| Crystal | Space group | Case | Theory | Remark | Result | observed |
|---|---|---|---|---|---|---|
| SnZnCa(001) | Pnma, orthorhombic | film 11.9 angstroms in thickness | HSE06 | - | theoretical E_gap 0.00 eV | - |
| RhBi2 | P21/c | (001) surface, 9.3 Å film | r²SCAN | - | surface energy 0.76 J/m2 | - |
| Nb6Mg3O11 | P-3m1, trigonal | Sc substituting for Mg (4-fold site), on 1 of 6 sublattice sites | HSE06 | - | theoretical widest band gap in the vicinity of the Fermi level 0.945 eV; theoretical highest occupied to lowest unoccupied eigenvalue gap 0.000 eV | - |
| NiTeO4 | Imma | neutral O vacancy (next to 1 Ni and 2 Te), 24-atom cell | r²SCAN | not the ground state | net magnetic moment of the simulation cell (spin only) 8 μ_B; maximum local spin moment 1.653 μ_B | - |
| CuPdZrMg(110) | F-43m, cubic | film 9.1 angstroms in thickness | HSE06 | - | work function φ 3.57 eV | - |
| YBaB12 | P4/mmm, tetragonal | - | HSE12s+SOC | - | N(E) within ~0.4 eV of EF 0.062 states/eV per atom | - |
| rutile tin dioxide | - | Mn substituting for Sn, on 1 of 8 sublattice sites | r2SCAN+rVV10 | - | net magnetic moment of the simulation cell (spin only) 3 μ_B; maximum local spin moment 2.696 μ_B | - |
| Hf4C2SiGe(11-20) | P-6m2, hexagonal | film 8.1 angstroms in thickness | r2SCAN+D3(BJ) | - | work function φ 3.37 eV | - |
| PdPt3(0001) | P63/mmc, hexagonal | film 7.0 angstroms in thickness | LDA | doubtful: it includes the strain energy of another functional's geometry | surface energy 1.80 J/m2 | - |
| Ni2PtB | Cmcm, orthorhombic | - | PBEsol+U | - | N(E) within ~0.4 eV of EF 0.477 states/eV per atom | - |
| Ag6YMg | C2/m, monoclinic | Hf substituting for Y, on 1 of 4 sublattice sites | PBEsol | - | substitution energy 0.80 eV | - |
| indium sulfide | Cm, monoclinic | neutral In vacancy, 35-atom supercell | r²SCAN | - | net magnetic moment of the simulation cell (spin only) 1 μ_B; maximum local spin moment 0.379 μ_B | - |
| PtSn2HfSe8 | Cm, monoclinic | two-dimensional crystal, layer count 1 | r2SCAN+rVV10 | - | theoretical smallest direct gap 1.351 eV | - |
| ZnRh2La2 | - | (001)-cut slab, about 12 Å thick, orientation given in the ordered crystal's axes, with cobalt in place of the outermost rhodium | HSE06 | - | theoretical E_gap 0.00 eV | - |
| CuBSe2(010) | Pna21, orthorhombic | film 7.3 angstroms in thickness | r²SCAN | - | electron affinity 3.48 eV | - |
| NpAsS(100) | P4/nmm, tetragonal | film 7.6 angstroms in thickness | SOGGA | - | work function φ 3.70 eV | - |
| Ba2S | P4/nmm, tetragonal | - | r2SCAN+SOC | - | N(E) within ~0.4 eV of EF 0.761 states/eV per atom | - |
| MnLaOTe2 | C2/m, monoclinic | I substituting for Te (3-fold site), on 1 of 12 sublattice sites | r2SCAN+rVV10 | not the ground state; doubtful: the average over energy may be far from the value at the Fermi level itself, and can even change the other way | spin polarization around the Fermi energy 68.69 % | - |
| Nb3Ta4 | R-3m, rhombohedral | - | LDA | - | N(E) within ~0.2 eV of EF 1.412 states/eV per atom | - |
| V2Ni3 | Cmcm | (001) surface, 8.2 Å film | PBEsol | - | work function φ 4.94 eV | - |
| orthorhombic ZnSiN2 | Pna21 | Pt substituting for Zn, 1 in 8 | TPSS | - | net magnetic moment of the simulation cell (spin only) 2 μ_B; maximum local spin moment 1.044 μ_B | - |
| zircon-type scandium vanadate | - | Ta substituting for vanadium, on 1 of 6 sublattice sites | r²SCAN | - | theoretical widest band gap in the vicinity of the Fermi level 3.140 eV; theoretical highest occupied to lowest unoccupied eigenvalue gap 3.140 eV | undoped ScVO4 (I41/amd): optical gap = 3.49 eV (77 K, lowest band of the luminescence excitation spectrum) |
| Al4Ru5Ti | P4/mmm, tetragonal | - | OFR2 | doubtful: it includes the strain energy of another functional's geometry | formation energy per atom -0.68 eV per atom | - |
| TlSe-type GaInSe2(100) | - | film 4.0 angstroms in thickness | HSE06 | doubtful: it includes the strain energy of another functional's geometry | surface energy 0.24 J/m2 | - |
| B19 IrW | - | - | vdW-DF-C09 | - | N(E) within ~0.2 eV of EF 0.615 states/eV per atom; Fermi velocity averaged over the Fermi surface 5.871 10⁵ m/s | - |
| Zn4MgTe5 | I-4m2, tetragonal | - | HISS+SOC | - | theoretical widest band gap in the vicinity of the Fermi level 2.402 eV; theoretical highest occupied to lowest unoccupied eigenvalue gap 2.402 eV | - |
| barium hexafluorostannate(001) | Fm-3m, cubic | film 13.6 angstroms in thickness | HSE06 | - | surface energy 0.24 J/m2 | - |
| Zn7S4Se3 | Cm, monoclinic | neutral S vacancy (site 4 of 4), 28-atom host supercell, chemical potentials taken from the elemental phases | PBEsol | - | E_form 3.69 eV | - |
| Cs2SeCl6 | Fm-3m | (110) surface, 10.9 Å film | optB88-vdW | - | electron affinity 3.89 eV | - |
| K2NiF4-type dicalcium silicate | - | vanadium substituting for Si, on 1 of 9 sublattice sites | r²SCAN | - | theoretical highest occupied to lowest unoccupied eigenvalue gap 0.873 eV | - |
| SnV2O6(11-20) | P-31m, trigonal | film 4.9 angstroms in thickness | r²SCAN | - | ionization potential 6.87 eV | - |
| NaH3O2 | Pbca, orthorhombic | - | r2SCAN+D3(BJ) | - | mean atomic volume 8.5 Å³/atom | - |